* RuRhGaGe (F-43m), on the lattice of RuCoGaGe: hybrid DFT (HSE06) average DOS within approximately ±0.2 eV of the Fermi level 0.124 states/eV per atom
* Li4Sr3Sn2N6 (C2/m): DFT (r2SCAN) effective mass of electrons 0.26 m0
* rock-salt BaO (Fm-3m): DFT (r2SCAN) (remark: without LO-TO splitting) ω<sub>max</sub>(Γ) 105 cm-1 [experiment: highest zone-centre phonon = 146 cm⁻¹ (infrared TO mode)]
* Ba1 Ca1 Hg1 Sb2 (#36): hybrid DFT (HSE06) calculated E<sub>gap</sub> 0.7 eV